1. orthorhombic CaMn2Ga3 (Cmcm, #63): DFT-PBE net magnetization 0.00 μB/atom
2. rhombohedral CrNbCN (R3m, #160): DFT (LDA) net magnetization 0.38 μB/atom
3. cubic Mn4Zn3Pd (Im-3m, #229): WC net magnetization 0.00 μB/atom
4. tetragonal Mn3Cu3HgAl5 (P4mm, #99): DFT-PBE net magnetization 0.56 μB/atom
5. trigonal CaMn2As2 (P-3m1, #164), +1% biaxial strain in the (0001) plane: DFT-PBE net magnetization 0.00 μB/atom
6. orthorhombic TaVS5 (Amm2, #38): DFT-PBE net magnetization 0.12 μB/atom
7. L12 Pt3Fe (Pm-3m, #221): DFT-PBE (remark: not the ground state) net magnetization 1.07 μB/atom; vs lab value: Pt3Fe (disordered fcc, Fm-3m): saturation moment per atom = 1 μB (disordered by cold working, low temperature)
8. monoclinic RuCoNi2 (Cc, #9), +2.4% uniaxial strain along [100]: DFT-r2SCAN net magnetization 1.02 μB/atom
9. NiPO3, sheet: WC (remark: not the ground state) net magnetization 0.40 μB/atom
10. L10 NiFe, -0.5% biaxial strain in the (001) plane: PW91 net magnetization 1.62 μB/atom; vs lab value: unstrained Fe0.5Ni0.5 (alloy, Fm-3m): saturation moment per atom = 1.65 μB (magnetisation)
11. PbRuO3 (I4/mcm): AM05 net magnetization 0.19 μB/atom
12. tetragonal Mn2FeCo (P4/mmm, #123): DFT (LDA) net magnetization 1.71 μB/atom
13. tetragonal europium titanate, +2.4% biaxial strain in the (001) plane, other dimensions held: DFT (LDA) net magnetization 1.36 μB/atom; vs lab value: unstrained EuTiO3 (I4/mcm): saturation moment per atom = 1.386 μB (powder, in a saturating field, 1.3 K, saturation magnetisation above 1.4 T)
14. tetragonal Fe4CoPt3 (I4/mmm, #139): DFT-r2SCAN net magnetization 1.89 μB/atom
15. cubic RbMgNdHg (F-43m, #216): DFT-PBE (remark: not the ground state; doubtful: the cells may be in different spin or electronic states, so their differences needn't come from the stated change) net magnetization 1.03 μB/atom
16. monoclinic Hf2VN3 (P21/m, #11): DFT-PBEsol net magnetization 0.16 μB/atom
17. tetragonal Ca4Sc2Mn2O11 (P4/mmm, #123), on the lattice of Ca4Al2Mn2O11: DFT-r2SCAN net magnetization 0.32 μB/atom
18. rhombohedral Cs4MnAs2Cl12 (R-3m, #166), -1.5% uniaxial strain along [1-100]: DFT-PBE net magnetization 0.26 μB/atom
19. tetragonal PrPd2Sb2 (I4/mmm, #139), on the lattice of PrNi2Sb2: DFT-r2SCAN net magnetization 0.46 μB/atom
20. triclinic K2Na2Mn3O6 (P-1, #2): PBE+U net magnetization 0.00 μB/atom
21. tetragonal SRO (I4/mcm, #140), -3% biaxial strain in the (001) plane: LAK net magnetization 0.40 μB/atom; vs lab value: SrRuO3 (Pnma): net moment = 0.324 μB/atom (roughly, extrapolated to 0 K, by SQUID magnetometry, on a single crystal)
22. monoclinic MnFeGe2 (P21, #4): DFT-r2SCAN net magnetization 1.08 μB/atom
23. trigonal Li2CoO2F (P-3m1, #164): DFT-r2SCAN net magnetization 0.00 μB/atom
24. RuCo (R-3m): DFT-PBE (remark: not the ground state) net magnetization 0.57 μB/atom
25. tetragonal perovskite PbVO3: PW91 net magnetization 0.00 μB/atom
26. orthorhombic CoPt2Ni2 (Imm2, #44): DFT-PBE net magnetization 0.79 μB/atom
27. tetragonal barium iron niobate (P4/mmm, #123), +2.4% biaxial strain in the (001) plane, other dimensions held: DFT-PBEsol net magnetization 0.42 μB/atom
28. rhombohedral Cr3SnN (R-3m, #166): DFT (LDA) net magnetization 0.00 μB/atom
29. tetragonal RuNi6Al (P4/mmm, #123), -0.8% uniaxial strain along [110]: DFT-PBE net magnetization 0.45 μB/atom
30. SnReSe4 (P2/m), at 0.5 GPa: DFT-PBE net magnetization 0.00 μB/atom
31. tetragonal Fe5Pt2Ni3 (P4/mmm, #123): DFT-r2SCAN net magnetization 1.74 μB/atom
32. cubic Bi2RuAlO6 (Fm-3m, #225), at 6 GPa: DFT (LDA) (remark: doubtful) net magnetization 0.00 μB/atom